Calculated properties

We ran HSE06@PBE on HfGeO4 (space group No. 65) ((001) in-plane biaxial strain of +2%) and found that its calculated smallest direct gap is 3.472 eV. When Y2O2Te (space group No. 139) is calculated with PBE0, the calculated smallest direct gap is 3.789 eV. We ran HSE03 on a 2D sheet of ordered In0.5Ga0.5S0.5Se0.5 (uniaxial Δa/a_0 = +2%, with a the shortest lattice vector) and found that its calculated smallest direct gap is 1.928 eV. We ran HSE06@PBE on ordered BaHf0.5Zr0.5O3 (space group No. 123) and found that its calculated smallest direct gap is 5.390 eV. When Ge3Si3N8 (space group P-6) (-2% biaxial strain in the (0001) plane) is calculated with DFT-PBE, the calculated smallest direct gap is 3.529 eV. When ordered Ga0.6Al0.4P (space group No. 8) is calculated with HSE06@PBE, the calculated smallest direct gap is 2.759 eV. When In9Ga3Se6TeS5 (space group No. 157) ((0001) in-plane biaxial strain of -1%) is calculated with PBE0@PBE, the calculated smallest direct gap is 2.159 eV. As measured, In0.5Ga0.5As (alloy, F-43m) has a band gap of 0.72 eV (polycrystal, 300 K, direct, n = 5e16 to 2.5e18 cm-3, photoconductivity). When ordered In0.5Ga0.5As (space group No. 156) (at the lattice parameters of InGaP2) is calculated with DFT-PBEsol, the calculated smallest direct gap is 0.172 eV. We ran DFT-PBE on Pb3HgTe4 (space group R-3m) (remark: doubtful: the gap is so narrow that the bands may be crossed or inverted) and found that its calculated smallest direct gap is 0.726 eV. When a 2D sheet of bismuth indium selenide BiInSe3 (biaxial strain ε_∥ = -0.8%) is calculated with HSE06@PBE, the calculated smallest direct gap is 2.039 eV. When the potassium lanthanum tin oxide KLaSn2O6 (space group No. 123) ((001) in-plane biaxial strain of +1%) is calculated with DFT (LDA), the calculated smallest direct gap is 1.476 eV. When the tin cadmium sulfide Sn2CdS3 (space group No. 164) is calculated with mBJ, the calculated smallest direct gap is 0.800 eV. When Zr3N4 (cubic (c-Zr3N4), I-43d) is measured, the band gap is 1.6 eV. When the zirconium nitride Zr3N4 (space group No. 220) is calculated with PBE0@PBE, the calculated smallest direct gap is 3.566 eV. When AlSb (zincblende, F-43m) is measured, the smallest direct gap is 2.22 eV. When wurtzite AlSb is calculated with mBJ, the calculated smallest direct gap is 1.593 eV. When tetragonal PbTiO3 is calculated with PBE0, the calculated smallest direct gap is 4.229 eV. When YScGaN3 (space group I4mm) (on the lattice of YScInN3) is calculated with DFT-PBE, the calculated smallest direct gap is 0.471 eV. When MoSeTe (space group R3m) is calculated with DFT (LDA), the calculated smallest direct gap is 1.283 eV. When ordered ZnS0.5Se0.5 (space group No. 160) (-1.2% uniaxial deformation along [0001]) is calculated with PBE0@PBE, the calculated smallest direct gap is 3.375 eV. We ran HSE06@PBE on ZnSn2GeO4 (space group No. 8) ((100) in-plane biaxial strain of +1.2%) and found that its calculated smallest direct gap is 2.610 eV. As measured, HfO2 (monoclinic, P21/c) at ambient pressure has a smallest direct gap of 5.61 eV (powder, 300 K, diffuse reflectance). We ran WC on m-HfO2 (at p = 6 GPa) and found that its calculated smallest direct gap is 4.296 eV. We ran DFT-PBEsol on ordered Sc0.25Ga0.25Al0.5N (space group No. 111) and found that its calculated smallest direct gap is 3.351 eV. When CO2 (space group No. 180) (at p = 6 GPa) is calculated with AM05, the calculated smallest direct gap is 6.489 eV. When a 2D sheet of silver chloride AgCl is calculated with DFT-HSE06, the calculated smallest direct gap is 3.271 eV. In the lab, unstrained AlAs (F-43m) shows a smallest direct gap of 3.13 eV. We ran GW (G0W0 from LDA) on the aluminum arsenide AlAs ((110) in-plane biaxial strain of -1.5%) and found that its calculated smallest direct gap is 2.606 eV.